How well do first-principles methods describe vacancy-ordered double perovskite Cs2TeBr6?

Band gap: calculated: rev-vdW-DF2 1.85 eV; PBEsol+D3(BJ) 1.49 eV; r2SCAN+SOC 2.14 eV; GLLB-SC 3.53 eV; HSE06 2.63 eV; PBEsol 1.91 eV; PBEsol with ACBN0's U's, on the r2SCAN+rVV10 structure 2.41 eV; RS-DDH 3.33 eV; r2SCANh 2.72 eV; revPBE+D3 2.07 eV; an optimally tuned hybrid with spin-orbit coupling 3.27 eV; MGGAC 2.71 eV; PBE 2.16 eV; PBE0, on the r2SCAN+rVV10 structure 3.15 eV | expt.: 2.2 eV (optical gap, optical); 1.9 eV (optical gap, powder, absorption edge)
Lattice constant a: calculated: vdW-DF2 11.26 Å; HSEsol 10.9 Å; BEEF-vdW 11.45 Å; PBEsol 10.87 Å; rVV10 10.91 Å; vdW-DF-cx 10.87 Å; r2SCANh 11.06 Å; HSE06 11.22 Å; r2SCAN 11.06 Å; PBE0 11.21 Å; HSE06+D3 10.79 Å; PBE 11.32 Å; LDA 10.57 Å; rev-vdW-DF2 10.9 Å | expt.: 10.916 Å (single crystal, 293 K, single-crystal X-ray diffraction); 10.888 Å (diffraction)
Bulk modulus: calculated: CHGNet 0.3.0 (machine-learned potential) 7.41 GPa; PBEsol 11.63 GPa; r2SCAN+rVV10 15 GPa; HSE06 7.6 GPa; r2SCAN 11.49 GPa | expt.: 14 GPa (powder, synchrotron X-ray diffraction to 10.3 GPa in neon)